First-principles data

Crystal  Symmetry  System  Theory  Remark  Result  measured
yttrium palladium telluride Y5Pd2Te2  Cmce, #64  -  r²SCAN+rVV10  -  atomic volume 26 Å3/atom  -
SrRe2O8 (strontium perrhenate)  P-3m1, #164  -  DFT (r2SCAN)  -  calculated bandgap 4.5 eV  -
K2ZrB2O6  R-3m, #166  -  DFT (r2SCAN)  -  atomic volume 13 Å3/atom  volume 12.83 Å³/atom (diffraction)
Nd5Bi4Te  I4/m  (100) surface  r²SCAN+rVV10  -  specific surface energy 0.8 J m-2  -
Bi7O6F9  Aem2, #39  -  DFT (r2SCAN)  -  formation energy per atom -2.0 eV/atom  -
Mg-Zr-Pd compound Mg5ZrPd6  Immm, #71  -  DFT (r2SCAN)  -  shear elastic modulus 32 GPa; elastic modulus (E) 88 GPa  -
thallium strontium zinc chloride Tl24SrZn7Cl40  I-4m2, #119  (1 0 0) facet  DFT (r2SCAN)  perhaps lowered by a distortion  specific surface energy 0.2 J m-2  -
brucite magnesium dihydroxide  -  -  r²SCAN+rVV10  -  D_calc 2.47 g/cm3; ΔE vs. competing phases -21 meV atom⁻¹; cohesive energy per atom 4.35 eV/atom  density 2.39 g/cm³ (brucite), cohesive energy 2005.9 kJ/mol (298 K)
strontium aluminum tantalum oxide Sr4AlTaO8  Cmmm, #65  (0 1 0) facet  DFT (r2SCAN)  -  IP 3.8 eV  -
BaS3 (barium trisulfide)  P-421m, #113  -  DFT (r2SCAN)  -  shear elastic modulus 23 GPa; elastic modulus (E) 58 GPa  -
Hf-Ni compound HfNi2  I4/mmm, #139  (1 1 0) facet  DFT (r2SCAN)  -  r²SCAN adsorption energy E_ads of molecularly adsorbed NH3 -1.25 eV  -
zirconium niobium carbide ZrNb5C5  C2/m, #12  dilute limit of As doping  DFT (r2SCAN)  -  ΔH_sol(As on C site) 1.49 eV; enthalpy of solution of As substituting for C at the solubility limit 3.26 eV; relaxation volume of As on the C site 11.6 Å^3  -
W16Sc15SbN48  P1, #1  without spin polarization  r²SCANh  -  formation energy per atom -1.0 eV/atom  -
zirconium zinc nitride Zr3ZnN  Cmcm, #63  -  hybrid DFT (HSE06)  -  calculated bandgap 0.0 eV  -
hafnium oxide Hf4O  P2/m, #10  (1 1 -1) facet  r²SCAN+rVV10  -  specific surface energy 2.1 J m-2  -
AlCuP2S6  R3, #146  -  r²SCAN+rVV10  -  B_0 37 GPa  -
Y16Mo15SbO48  P-1  -  r²SCAN+U  -  D_calc 6.23 g/cm3; ΔE vs. competing phases 34 meV atom⁻¹  -
Mg3Se2S  P-3m1, #164  -  r²SCAN+rVV10  -  formation energy per atom -1.5 eV/atom  -
barium strontium copper oxide Ba15SrCu32O32  I-4m2, #119  -  hybrid DFT (HSE06)  -  net spin moment 0.0 μB/atom  -
Y2CoAl8  P4/mmm  -  DFT (r2SCAN)  -  atomic volume 18 Å3/atom  -
iron nickel arsenide Fe4Ni15As  C2/m, #12  -  DFT (r2SCAN)  -  atomic volume 11 Å3/atom  -
Zn2AlO2N  Cmc21  (150) surface  DFT (r2SCAN)  -  specific surface energy 1.6 J m-2  -
cesium zinc phosphide CsZnP  P63/mmc, #194  -  hybrid DFT (HSE06)  -  calculated min. direct gap 1.41 eV  -
copper silicide Cu5Si2  Cmcm, #63  -  DFT (r2SCAN)  -  atomic volume 12 Å3/atom  -
As2Se5 (arsenic pentaselenide)  Fdd2, #43  -  DFT (r2SCAN)  -  atomic volume 33 Å3/atom  -
BaGeN2  Cmce, #64  -  hybrid DFT (HSE06)  -  calculated bandgap 3.4 eV  -
TlZn15Si16As16P16  C2, #5  -  r²SCANh  -  D_calc 4.26 g/cm3; ΔE vs. competing phases 35 meV atom⁻¹  -
La6UO12  R-3  -  DFT (r2SCAN)  -  net spin moment 0.0 μB/atom  -
La-Mg-Cu compound LaMgCu2  P63/mmc, #194  -  DFT (r2SCAN)  -  formation energy per atom -0.2 eV/atom  -
ReLiO2F4  P-421m, #113  -  G0W0 with the Bethe-Salpeter equation (from r²SCAN)  -  calculated optical gap E_opt from G_0W_0 plus the Bethe-Salpeter equation 3.18 eV; lowest direct exciton energy (G0W0+BSE) 3.18 eV; calculated exciton binding energy included in the optical gap 3.55 eV  -
strontium gallium nitride Sr3Ga3N5  P-1, #2  -  hybrid DFT (HSE06)  -  calculated bandgap 2.6 eV  -
AgCuSe4  P21/m  -  rev-vdW-DF2  -  formation energy per atom -0.1 eV/atom  -